rMGGAC run on BaMnO6W (P312), uniaxially strained by +2% along [11-20] finished: net magnetization = 0.33 μ_B/atom
HSE06@PBE run on fluorite-type Cl2Sr (Fm-3m), -1.5% (001) biaxial strain finished: calculated smallest valence-to-conduction band gap at the same k-point = 6.769 eV; vs measured: unstrained Cl2Sr (Fm-3m): band gap 7.5 eV (Cl K and L2)